Calculated properties

MACE-MPA-0 (machine-learned potential) run on GdCoSn2 in Cmmm (remark: without LO-TO splitting) finished: ω_max(Γ) = 271 cm⁻¹
vdW-DF run on CS2 in P42/mnm, +2.25% biaxial strain in the (001) plane (remark: without LO-TO splitting) finished: ω_max(Γ) = 1486 cm⁻¹; vs observed: unstrained CS2 (Cmce): highest zone-centre phonon 1530 cm⁻¹ (ATR infrared)
PBEsol run on NaMgSb in P4/nmm, -2% strain applied along the [110] axis finished: hole effective mass (harmonic mean over directions) = 0.384 m_0, strain-induced change in total energy = 1.315 meV/atom, uniaxial stress (tension positive) = -0.719 GPa
HSE06 run on ordered Cd0.25Hg0.25Zn0.5S in C2 finished: V/N = 22.6 Å3/atom
RPA@PBEsol run on MnCu2Ga in Fm-3m, initially I4/mmm (remark: doubtful: it includes the strain energy of another functional's geometry) finished: heat of formation = -0.13 eV atom⁻¹
r2SCAN run on Mo6Al7 in R-3m, +2% strain applied along the [0001] axis finished: V/N = 15.0 Å3/atom
HSE06 run on Ti5Rh3 in Im-3m finished: lowest q = 0 optical phonon frequency ν_opt (minus sign if imaginary) = 128.7 cm⁻¹
r2SCAN run on BeGa2Te4 in I-4, ε_biax = +1% in the (001) plane finished: hole effective mass (harmonic mean over directions) = 0.270 m_0, strain-induced change in total energy = 1.116 meV/atom, mean in-plane stress (negative in compression) = 0.655 GPa
rVV10 run on W2VSnS8 in Imm2 finished: total magnetic moment per atom = 0.09 μB/atom
GW (G0W0@PBEsol) run on Ge2S3H2 in R-3, at 6 GPa finished: calculated direct band gap = 3.303 eV
M08-SO run on SrCuSF in P4/nmm finished: threshold energy for strong absorption (10 per micrometer) = 5.988 eV, optical reflectivity at a wavelength of 589 nm = 11.04 %, real part of the complex refractive index at 589 nm = 1.995, optical extinction coefficient at a wavelength of 589 nm = 0.000, real part of the complex refractive index at 193 nm = 2.582, optical extinction coefficient at a wavelength of 193 nm = 0.269
PBEsol run on gallium orthotantalate (GaTaO4) in Imm2 finished: longitudinal acoustic velocity (polycrystalline average) = 6.407 km s⁻¹, polycrystalline transverse sound velocity = 3.278 km s⁻¹, elastic-constant Debye temperature TD = 492.9 K
Stillinger-Weber (force field) run on Cd5HgSSe5 in R3 finished: elastic stiffness constant C44 = 28.02 GPa, Hill-averaged Poisson ratio = 0.265, longitudinal acoustic velocity (polycrystalline average) = 3.964 km s⁻¹, polycrystalline transverse sound velocity = 2.242 km s⁻¹, elastic-constant Debye temperature TD = 246.7 K
PBEsol run on RuPd3Ni2Si3 in Amm2 finished: bulk modulus B = 213 GPa
r2SCAN run on ordered Hf0.75Ti0.25Pd3 in P-3m1 finished: crystallographic density Dx = 12.43 g cm⁻³, nearest-neighbor distance averaged over all atoms = 2.787 Å, a-axis lattice constant = 5.595 Å, unit cell dimension c = 9.167 Å, average nearest-neighbor distance at the 12-coordinate Hf site = 2.805 Å
PBEsol run on SrBi2O6 in P-31m, at a pressure of 2.5 GPa finished: hole effective mass (harmonic mean over directions) = 3.452 m_0
PET-OMat-S (machine-learned potential) run on InY2Pd3 in P4/mmm finished: heat of formation = -0.77 eV atom⁻¹
BLYP run on Mg2FeH6 in Fm-3m finished: V/N = 7.5 Å3/atom; vs observed: volume 7.38 Å³/atom (diffraction)
PBEsol run on Fe7Ni3 in C2/m, under uniaxial strain of +2% in the [001] direction, other dimensions fixed finished: electronic density of states near the Fermi level (within about 0.2 eV) = 1.145 states/eV per atom, spin polarization near the Fermi level = -21.29 %, max. atomic spin moment ms = 2.437 Bohr magnetons, strain-induced change in total energy = 3.043 meV/atom, uniaxial stress (tension positive) = 4.727 GPa
MS-B86bl run on CdPbSeTe in P4/nmm finished: V/N = 29.6 Å3/atom
r2SCAN run on ordered HfGe0.5Si0.5O4 in I-4 finished: a-axis lattice constant = 4.780 Å, unit cell dimension c = 10.45 Å, crystallographic density Dx = 8.147 g cm⁻³, nearest-neighbor distance averaged over all atoms = 1.781 Å
EAM (force field) run on Ta2Ni3 in P4/nmm, +0.5% biaxial strain in the (001) plane (remark: doubtful: it relaxed to a cell whose proportions differ from the given one's by over 8%) finished: strain-induced change in total energy = 0.220 meV/atom, mean in-plane stress (negative in compression) = 0.558 GPa
r2SCAN run on Mg2BeCd2HgTe6 in Pm finished: a-axis lattice constant = 7.799 Å, b = 4.501 Å, unit cell dimension c = 11.09 Å, crystallographic density Dx = 5.327 g cm⁻³, nearest-neighbor distance averaged over all atoms = 2.689 Å, cell angle beta (conventional cell) = 90.08 deg
r2SCAN run on LaIr2SnSi in I4mm finished: heat of formation = -0.88 eV atom⁻¹